Calculations on KZnGa₃P₄ (space group R3m, no. 160) (temperature: 300) with Boltzmann equation in PET-MAD, on a structure that the potential relaxed and DFT didn't yield a share of the lattice thermal conductivity that is tunnelling between modes at 300 K by the Boltzmann equation in a learned potential of 2.05 %, a share of the heat-carrying phonons' scattering that is by four-phonon collisions at 300 K by the Boltzmann equation in a learned potential of 16.2 %, a free path beyond which half of the heat is carried at 300 K by the Boltzmann equation in a learned potential of 33.6 nm, a lattice thermal conductivity along a at 300 K by the Boltzmann equation in a learned potential of 11.04 W/(m K), a lattice thermal conductivity along b at 300 K by the Boltzmann equation in a learned potential of 11.04 W/(m K) and a lattice thermal conductivity along c at 300 K by the Boltzmann equation in a learned potential of 1.74 W/(m K).

With DFT (r2SCAN), we obtain for ScHf₂NbMo₂C₆ (space group R3̄m, no. 166) a magnetic moment of 0.00 μB/atom.

Calculations on SrC3Br (space group P21/m) with DFT (r2SCAN) yield a formation energy of -0.77 eV/atom.

Calculations on LaScTe₆ (space group Pmmn, no. 59) with r²SCAN+rVV10 yield a volume of 30.2 Å³/atom.

Calculations on BaTa₂O₆ (barium metatantalate) (space group Fm3̄m, no. 225) with G₀W₀@r²SCAN, with spin-orbit coupling where it matters, averaged at 300 K, over all directions yield a mean electron mass by G0W0 of 0.44 mₑ.

Calculations on ScAl3 (space group I4/mmm) with DFT (r2SCAN) yield a magnetic moment of 0.00 μB/atom.

Calculations on Tl₂MgTe₂ (space group P3̄m1, no. 164) with r²SCAN+rVV10 yield a density of 7.18 g/cm³, an energy above competing phases of 61 meV/atom, a cohesive energy of 2.86 eV/atom and a states at Fermi level of 0.07 per eV per atom.

Calculations on the (100) surface plane of PbTiO₃ (lead titanate) (space group P4₁22, no. 91) with DFT (r2SCAN) yield a surface energy of 0.85 J/m2.

With linear response in r²SCAN, we obtain for Sc₃O₂S₂ (space group R3̄m, no. 166) (spin-orbit: if heavy) an electron-phonon coupling λ of 1.03.

With hybrid DFT (HSE06), we obtain for bcc sulfur hexafluoride (space group Im3̄m, no. 229) a theoretical least direct gap of 9.08 eV.

Calculations on delafossite LaCuO₂ with hybrid DFT (HSE06) yield a frequency of the strongest Raman line in HSE06 of 305 cm⁻¹, a scattering efficiency of the strongest Raman line above 50 cm⁻¹ in HSE06 of 177.1 10⁻⁹ per cm and steradian, a scattering efficiency of all the Raman lines above 50 cm⁻¹, longitudinal ones aside, in HSE06 of 182.9 10⁻⁹ per cm and steradian, a share of the strongest Raman line in the spectrum's area, in HSE06 of 97 % and a highest vibration at Γ, without the longitudinal shift, in HSE06 of 643 cm⁻¹. Measurements on it find a highest zone-centre phonon of 652 cm⁻¹ (3-layer polytype, powder, Raman).

Calculations on TmYO₂(O₂) (space group Cm, no. 8) (temperature: 300) with DFT (r2SCAN) yield a lattice thermal conductivity along c at 300 K by the Boltzmann equation in r2SCAN of 12.78 W/(m K).

Calculations on MgSeO₄ (magnesium selenate) (space group Cmcm, no. 63) with hybrid DFT (HSE06) yield a formation energy of -1.46 eV/atom. In experiments on MgSeO4 (phase not stated), the formation enthalpy is -968.51 kJ/mol (298 K).

Calculations on triclinic WO3 (space group P-1) with hybrid DFT (HSE06) yield a theoretical least direct gap of 2.99 eV. Measurements on it find a band gap of 2.75 eV (triclinic delta).

With hybrid DFT (HSE06), we obtain for Pb₇Sb₂F₂₀ (space group C2/m, no. 12) a theoretical band gap of 5.79 eV.

With rev-vdW-DF2, we obtain for Bi5Sb3C6H12Te10Cl4 (space group P1) a formation energy of -0.28 eV/atom.

With r²SCAN+rVV10, we obtain for ThPa₂Te₂ (space group I4/mmm, no. 139) a density of 11.93 g/cm³, an energy above competing phases of 280 meV/atom, a cohesive energy of 5.64 eV/atom and a states at Fermi level of 1.47 per eV per atom.

Calculations on Cu₅Te₄ (space group P4mm, no. 99) with DFT (r2SCAN) yield a bulk modulus of 33 GPa.

With hybrid DFT (HSE06), we obtain for MnS (space group P63/mmc) a highest vibration at Γ, without the longitudinal shift, in HSE06 of 297 cm⁻¹, a strength of the strongest infrared line in HSE06 of 637 km/mol per formula unit, a strength per volume of all the infrared lines in HSE06 of 27.18 km/mol per Å³, a share of the strongest infrared line in the strength of all, in HSE06 of 67 % and a frequency of the strongest infrared line in HSE06 of 188 cm⁻¹. As measured, MnS (rock salt, Fm-3m) has a highest zone-centre phonon of 185 cm⁻¹ (infrared reflectance).

With DFT (r2SCAN), we obtain for Na₅Ge₃ (space group P6₃/mcm, no. 193) a width of the hyperbolic range of photon energy of 0.00 eV, a chroma C* of 5, a lightness L* of 70, a redness a* of 5, a yellowness b* of 2 and a least plasma energy over polarisations of 1.60 eV.

Calculations on W₄NiOs₅ (space group Amm2, no. 38) with Meep, on r²SCAN yield a wire-grid extinction ratio at 365 nm of 43.2 dB and a wire-grid transmittance at 365 nm of 63 %.

Calculations on GaAlSe₃ (space group Cc, no. 9) with r²SCAN+rVV10 yield a theoretical band gap of 1.94 eV.

With DFT (r2SCAN), we obtain for Cs₅TlSc₂(BO₃)₄ (space group P3̄m1, no. 164) a bulk modulus of 63 GPa.

With DFT (r2SCAN), we obtain for Cu₃WSbTe₃ (space group R3m, no. 160) a shear modulus of 23 GPa and a Young's modulus of 58 GPa.